| formula | symmetry | case | theory | result | lab value |
|---|---|---|---|---|---|
| sodium nickel oxide | P21/c | strained +1.5% in shear between [100] and [010] | DFT-PBEsol | density of states within about 0.2 eV of the Fermi level 0.198 states/eV per atom; spin polarisation near the Fermi level 94.75 %; largest spin moment on one atom 0.721 μB; energy relative to the unstrained cell 0.376 meV/atom; shear stress 0.823 GPa | unstrained NaNiO2 (monoclinic Jahn-Teller distorted layered structure, C2/m): ordered moment 1 μB (powder, for Ni, neutron diffraction) |
| platinum monoboride | P-3m1 | - | LAK | density of states within about 0.2 eV of the Fermi level 0.082 states/eV per atom | - |